First-principles data

We ran HSE06+D3(BJ) on a two-dimensional structure of S2Se8Sn4Zr (Cm, #8) (2 monolayers) and found that its calculated smallest direct gap is 1.386 eV.
We ran DFT-LDA on a two-dimensional structure of BiSBr (bismuth sulfobromide) (P21/m, #11) (3 monolayers) and found that its calculated smallest direct gap is 1.727 eV. Experimentally, BiSBr (Pnma) has a smallest direct gap of 2.03 eV (film, photothermal deflection spectroscopy).